DFT results

Formula	Symmetry	Functional	Remark	ΔE_f [eV atom⁻¹]	observed
Al₂As₂La	P3̄m1, #164	DFT-PBEsol	-	-0.57	-
NWZr	P4/nmm, #129	DFT-PBE	doubtful: it includes the strain energy of another functional's geometry	-0.15	-
CHfSiZr	P4/mmm, #123	PET-OMat-S (machine-learned potential)	-	-0.39	-
C₃Nb₂Ta	P3̄m1, #164	DFT-r2SCAN	-	-0.71	-
MgPb₂S₃	P3̄m1, #164	DFT (LDA)	-	-0.89	-
InN₃ScY	P3m1, #156	LAK	-	-1.29	-
S₄TaTl₃	I4̄3m, #217	DFT-r2SCAN	-	-0.82	-
L12 PbPd₃	-	vdW-DF	-	-0.25	formation enthalpy = -118.4 kJ/mol, or -0.3068 eV/atom (high-temperature direct synthesis calorimetry)